{"formula": "YGe", "sg": "P63/mmc", "case": "NiAs-type starting geometry", "xc": "SCAN", "remark": "doubtful: it includes the strain energy of another functional's geometry", "heat of formation [eV per atom]": -0.6}
{"formula": "CrLaS3", "sg": "R-3", "xc": "r2SCAN+rVV10", "remark": "doubtful: it includes the strain energy of another functional's geometry", "heat of formation [eV per atom]": -1.8}
{"formula": "B5PAs3Sb", "sg": "R3m", "xc": "r²SCAN", "heat of formation [eV per atom]": 0.0}
{"formula": "AlNi2Li", "sg": "P4/mmm", "xc": "HSE", "heat of formation [eV per atom]": -0.4}
{"formula": "Mn2Sr2OSe2F2", "sg": "I4/mmm", "case": "ferromagnetic order", "xc": "r²SCAN", "heat of formation [eV per atom]": -2.6}
{"formula": "WPtNi6", "sg": "P4/mmm", "xc": "PET-OMat-S (machine-learned potential)", "heat of formation [eV per atom]": -0.1}
{"formula": "InY4S3", "sg": "I4/mmm", "xc": "r2SCAN+SOC", "heat of formation [eV per atom]": -1.8}
{"formula": "Ga6Cs", "sg": "Pm-3m", "xc": "vdW-DF2", "heat of formation [eV per atom]": -0.1}
{"formula": "PbSi4O9", "sg": "C2", "xc": "HSE", "heat of formation [eV per atom]": -2.6}
{"formula": "In3Zr2Hf3", "sg": "Immm", "xc": "HSE", "heat of formation [eV per atom]": -0.2}
{"formula": "AlCoLa2O6", "sg": "R-3", "xc": "HSE", "remark": "doubtful: it includes the strain energy of another functional's geometry", "heat of formation [eV per atom]": -3.0}
{"formula": "Ni4Pt3Co", "sg": "Imm2", "xc": "LDA", "remark": "doubtful: it includes the strain energy of another functional's geometry", "heat of formation [eV per atom]": -0.1}
{"formula": "In2Cu3Co", "sg": "Cm", "xc": "HSE", "remark": "doubtful: it includes the strain energy of another functional's geometry", "heat of formation [eV per atom]": 0.1}
{"formula": "Li4SrP2", "sg": "Cmmm", "xc": "vdW-DF3-opt1", "remark": "doubtful: it includes the strain energy of another functional's geometry", "heat of formation [eV per atom]": -0.7}
{"formula": "CrCs4Te4", "sg": "I-42m", "xc": "GGA-PBEsol", "heat of formation [eV per atom]": -0.7}
{"formula": "Sn3Cu2Ni2", "sg": "Amm2", "xc": "PET-OMat-S (machine-learned potential)", "heat of formation [eV per atom]": 0.0}
{"formula": "Al6Ag5", "sg": "Immm", "xc": "HSE", "remark": "doubtful: it includes the strain energy of another functional's geometry", "heat of formation [eV per atom]": 0.0}
{"formula": "BiAgRbCs", "sg": "Amm2", "xc": "vdW-DF3-opt2", "remark": "doubtful: it includes the strain energy of another functional's geometry", "heat of formation [eV per atom]": -0.3}
{"formula": "AlNiCoTi", "sg": "P4222", "xc": "MS-PBEl", "heat of formation [eV per atom]": -0.5}
{"formula": "L10 FePt", "sg": "P4/mmm", "xc": "GGA-PBEsol", "heat of formation [eV per atom]": -0.2, "experiment": "formation enthalpy = -45.9 kJ/mol (give or take 0.02)"}
{"formula": "Al2ZnGeO6", "sg": "R3", "xc": "HSE", "heat of formation [eV per atom]": -2.4}
{"formula": "Ag2O", "sg": "P42/mnm", "xc": "HSE", "remark": "doubtful: it includes the strain energy of another functional's geometry", "heat of formation [eV per atom]": 0.1, "experiment": "Ag2O (Pn-3m): formation enthalpy = -31.05 kJ/mol (298.15 K)"}
{"formula": "Sr2SiO4", "sg": "I4/mmm", "xc": "r²SCAN", "heat of formation [eV per atom]": -3.1, "experiment": "Sr2SiO4 (phase not stated): formation enthalpy = -2304.5 kJ/mol (298 K)"}
{"formula": "AuRhFe", "sg": "P4/nmm", "xc": "SCAN+rVV10", "remark": "doubtful: it includes the strain energy of another functional's geometry", "heat of formation [eV per atom]": -0.1}
{"formula": "In3Sc2Hf3", "sg": "Immm", "xc": "GGA-PBEsol", "heat of formation [eV per atom]": -0.2}
{"formula": "Ni8IrTa2", "sg": "C2/m", "xc": "r2SCAN+rVV10", "remark": "doubtful: it includes the strain energy of another functional's geometry", "heat of formation [eV per atom]": -0.2}
{"formula": "Mg2YAl", "sg": "Fm-3m", "xc": "OFR2", "heat of formation [eV per atom]": -0.1}
{"formula": "C5FeSe5", "sg": "C2/c", "xc": "r2SCAN+rVV10", "heat of formation [eV per atom]": 1.0}
{"formula": "Ga4SbAs3", "sg": "Cmc21", "xc": "HSE", "heat of formation [eV per atom]": -0.4}
{"formula": "La2Si2O7", "sg": "C2/m", "xc": "SevenNet-0 (machine-learned potential)", "heat of formation [eV per atom]": -3.2}
{"formula": "Tl4Ca2SrO9", "sg": "R32", "xc": "GGA-PBEsol", "heat of formation [eV per atom]": -1.5}
{"formula": "Zr5Cu2Al", "sg": "I4/mmm", "xc": "PET-OMat-S (machine-learned potential)", "heat of formation [eV per atom]": -0.2}